1. hcp K [P63/mmc]: DFT (PBE) crystal density 0.880 g cm⁻³, average distance from each atom to its closest neighbor 4.668 angstrom, unit cell dimension a 4.668 angstrom, lattice constant c 7.815 angstrom, d_min(K–any atom) 4.668 angstrom [lab value: K (bcc, Im-3m): density 0.86 g/cm³]
2. L12 Co3Ti [Pm-3m, cubic]: DFT (PBEsol) crystal density 8.381 g cm⁻³, average distance from each atom to its closest neighbor 2.506 angstrom, unit cell dimension a 3.544 angstrom, average distance from the Co site to its 12 nearest neighbors 2.506 angstrom [lab value: a = 3.613 Å (cubic)]
3. rock-salt SnTe [Fm-3m]: DFT (PBEsol) crystal density 6.577 g cm⁻³, average distance from each atom to its closest neighbor 3.144 angstrom, unit cell dimension a 6.289 angstrom, average distance from the Sn site to its 6 nearest neighbors 3.144 angstrom [lab value: density 6.45 g/cm³ (298 K), a = 6.313 Å (fcc, 298 K)]
4. CaHfO2 [R3m, rhombohedral]: DFT (PBEsol) crystal density 6.134 g cm⁻³, average distance from each atom to its closest neighbor 2.089 angstrom, unit cell dimension a 3.528 angstrom, lattice constant c 18.87 angstrom, average distance from the Ca site to its 3 nearest neighbors 2.310 angstrom
5. AlGa3InN5 [P1, triclinic], P1 chemical order, 80% hetero-pairs: DFT (PBE) crystal density 5.689 g cm⁻³, average distance from each atom to its closest neighbor 1.958 angstrom, unit cell dimension a 5.653 angstrom, unit-cell parameter b 6.540 angstrom, lattice constant c 7.279 angstrom
6. CoLa2NiSe6 [R-3, rhombohedral]: DFT (PBE) crystal density 6.668 g cm⁻³, average distance from each atom to its closest neighbor 2.576 angstrom, unit cell dimension a 7.244 angstrom, lattice constant c 14.29 angstrom, average distance from the Se site to its 2 nearest neighbors 2.484 angstrom
7. LuYSc2O6 [P4/mmm]: DFT (PBE) crystal density 5.860 g cm⁻³, average distance from each atom to its closest neighbor 2.162 angstrom, unit cell dimension a 5.649 angstrom, lattice constant c 3.994 angstrom, average distance from the Sc site to its 6 nearest neighbors 1.997 angstrom
8. InN4Sc3 [C2/m, monoclinic], C2/m chemical order, 46% hetero-pairs: DFT (PBE) crystal density 5.320 g cm⁻³, average distance from each atom to its closest neighbor 2.256 angstrom, unit cell dimension a 11.21 angstrom, unit-cell parameter b 6.447 angstrom, lattice constant c 5.604 angstrom, angle between the a and c axes of the conventional cell 109.5 °
9. Al8Se5S3 [P3m1]: PBE+D3(BJ) crystal density 3.146 g cm⁻³, average distance from each atom to its closest neighbor 2.400 angstrom, unit cell dimension a 3.662 angstrom, lattice constant c 32.13 angstrom, average distance from the Al site to its 4 nearest neighbors 2.442 angstrom
10. Ti2AgAl5 [P2]: DFT (PBEsol) crystal density 4.358 g cm⁻³, average distance from each atom to its closest neighbor 2.746 angstrom, unit cell dimension a 4.924 angstrom, unit-cell parameter b 5.582 angstrom, lattice constant c 4.940 angstrom, angle between the a and c axes of the conventional cell 108.2 °
11. MnMoN2 [P-6m2, hexagonal]: DFT (PBE) (remark: not the ground state) crystal density 7.760 g cm⁻³, average distance from each atom to its closest neighbor 2.124 angstrom, unit cell dimension a 2.847 angstrom, lattice constant c 5.452 angstrom, average distance from the Mn site to its 6 nearest neighbors 2.159 angstrom
12. CK4O6Si [C2, monoclinic], under 8 GPa pressure: DFT (PBE) crystal density 2.748 g cm⁻³, average distance from each atom to its closest neighbor 1.822 angstrom, average distance from the K site to its 2 nearest neighbors 2.595 angstrom
13. N2RuSr [P4/nmm, tetragonal]: DFT (PBE) crystal density 6.165 g cm⁻³, average distance from each atom to its closest neighbor 2.102 angstrom, unit cell dimension a 3.857 angstrom, lattice constant c 7.847 angstrom, average distance from the Ru site to its 5 nearest neighbors 2.032 angstrom
14. Cs [P63/mmc]: DFT (PBE) crystal density 1.872 g cm⁻³, average distance from each atom to its closest neighbor 5.468 angstrom, unit cell dimension a 5.540 angstrom, lattice constant c 8.870 angstrom, average distance from the Cs site to its 12 nearest neighbors 5.504 angstrom [lab value: Cs (bcc, Im-3m): density 1.903 g/cm³ (273 K, given as specific gravity)]
15. Cl2CuFV [P2/m, monoclinic]: DFT (PBEsol) crystal density 4.045 g cm⁻³, average distance from each atom to its closest neighbor 2.210 angstrom, unit cell dimension a 3.950 angstrom, unit-cell parameter b 3.300 angstrom, lattice constant c 6.654 angstrom, angle between the a and c axes of the conventional cell 104.6 °
16. HgO2Zn [Cmmm, orthorhombic]: DFT (r2SCAN) crystal density 8.110 g cm⁻³, average distance from each atom to its closest neighbor 2.035 angstrom, unit cell dimension a 7.883 angstrom, unit-cell parameter b 9.216 angstrom, lattice constant c 3.359 angstrom, average distance from the Hg site to its 4 nearest neighbors 2.272 angstrom
17. Ag2Cu2IP [P4mm, tetragonal]: DFT-LDA crystal density 7.232 g cm⁻³, average distance from each atom to its closest neighbor 2.442 angstrom, unit cell dimension a 3.952 angstrom, lattice constant c 7.361 angstrom, average distance from the I site to its first coordination shell 2.698 angstrom
18. SnTa3 [Pm-3n, cubic], under biaxial strain of -1.2% in the (001) plane: DFT (PBEsol) crystal density 15.27 g cm⁻³, average distance from each atom to its closest neighbor 2.677 angstrom, d_min(Ta–first shell) 2.568 angstrom, first-shell Ta bond distance (max.) 3.247 angstrom, ε⊥ (normal to the (001) plane) 1.083 %
19. Br3La3Sc [Pm-3m, cubic]: DFT (PBE) crystal density 4.810 g cm⁻³, average distance from each atom to its closest neighbor 3.116 angstrom, unit cell dimension a 6.233 angstrom, average distance from the Sc site to its 6 nearest neighbors 3.116 angstrom
20. PtTaTe4 [P2/m, monoclinic]: PBE+D3(BJ) crystal density 9.434 g cm⁻³, average distance from each atom to its closest neighbor 2.735 angstrom, unit cell dimension a 5.820 angstrom, unit-cell parameter b 3.840 angstrom, lattice constant c 6.983 angstrom, angle between the a and c axes of the conventional cell 91.19 °
21. C2CdGaSc [P-4m2, tetragonal]: DFT (PBEsol) crystal density 5.373 g cm⁻³, average distance from each atom to its closest neighbor 2.317 angstrom, unit cell dimension a 3.872 angstrom, lattice constant c 5.177 angstrom, average distance from the Cd site to its 4 nearest neighbors 2.309 angstrom
22. Al4As2NP [R3m, rhombohedral]: DFT (r2SCAN) crystal density 3.317 g cm⁻³, average distance from each atom to its closest neighbor 2.226 angstrom, unit cell dimension a 3.763 angstrom, lattice constant c 37.09 angstrom, average distance from the Al site to its first coordination shell 2.308 angstrom
23. B6Ba2CdO12 [R-3, rhombohedral]: DFT (PBEsol) crystal density 4.206 g cm⁻³, average distance from each atom to its closest neighbor 1.533 angstrom, unit cell dimension a 7.142 angstrom, lattice constant c 17.26 angstrom, average distance from the Cd site to its 6 nearest neighbors 2.314 angstrom [lab value: a = 7.143, c = 17.405 Å (X-ray diffraction)]
24. germanium telluride [P63/mmc, hexagonal]: rVV10 crystal density 5.761 g cm⁻³, average distance from each atom to its closest neighbor 3.070 angstrom, unit cell dimension a 4.247 angstrom, lattice constant c 7.390 angstrom, d_min(Ge–any atom) 3.070 angstrom [lab value: GeTe (rhombohedral, low-temperature, R3m): density 6.2 g/cm³ (experimental density)]
25. GaAl3As2N6 [P3m1]: DFT (PBE) crystal density 4.121 g cm⁻³, average distance from each atom to its closest neighbor 1.930 angstrom, unit cell dimension a 3.162 angstrom, lattice constant c 17.90 angstrom, average distance from the As site to its first coordination shell 2.061 angstrom
26. InN2Sc [P-6m2, hexagonal]: DFT (PBEsol) crystal density 5.599 g cm⁻³, average distance from each atom to its closest neighbor 2.148 angstrom, unit cell dimension a 3.721 angstrom, lattice constant c 4.644 angstrom, average distance from the In site to its 5 nearest neighbors 2.218 angstrom
27. CuHg2Zr [F-43m, cubic], under biaxial strain of +1% in the (001) plane: DFT (r2SCAN) crystal density 12.29 g cm⁻³, average distance from each atom to its closest neighbor 2.901 angstrom, d_min(Zr–first shell) 2.901 angstrom, first-shell Zr bond distance (max.) 2.901 angstrom, ε⊥ (normal to the (001) plane) -1.757 %
28. wolframite-type scandium tantalate: DFT (PBEsol) crystal density 6.917 g cm⁻³, average distance from each atom to its closest neighbor 1.955 angstrom, unit cell dimension a 4.804 angstrom, unit-cell parameter b 5.679 angstrom, lattice constant c 5.104 angstrom, angle between the a and c axes of the conventional cell 91.44 °
29. AlGaN3Sc [I4mm, tetragonal]: DFT (PBEsol) crystal density 5.222 g cm⁻³, average distance from each atom to its closest neighbor 2.030 angstrom, unit cell dimension a 3.044 angstrom, lattice constant c 12.61 angstrom, average distance from the Ga site to its 6 nearest neighbors 2.138 angstrom
30. GaIn2N4Sc [C2/m, monoclinic]: DFT (r2SCAN) crystal density 7.157 g cm⁻³, average distance from each atom to its closest neighbor 2.218 angstrom, unit cell dimension a 10.60 angstrom, unit-cell parameter b 3.203 angstrom, lattice constant c 5.553 angstrom, angle between the a and c axes of the conventional cell 99.75 °
31. yttrium indium oxide [R32, rhombohedral]: DFT (PBEsol) crystal density 6.143 g cm⁻³, average distance from each atom to its closest neighbor 2.177 angstrom, unit cell dimension a 5.610 angstrom, lattice constant c 14.98 angstrom, average distance from the In site to its 6 nearest neighbors 2.215 angstrom
32. omega-tantalum [P6/mmm, hexagonal]: DFT (PBEsol) crystal density 16.69 g cm⁻³, average distance from each atom to its closest neighbor 2.699 angstrom, unit cell dimension a 4.807 angstrom, lattice constant c 2.699 angstrom, average distance from the Ta site to its first coordination shell 2.970 angstrom [lab value: Ta (Im-3m): density 16.6 g/cm³ (bulk)]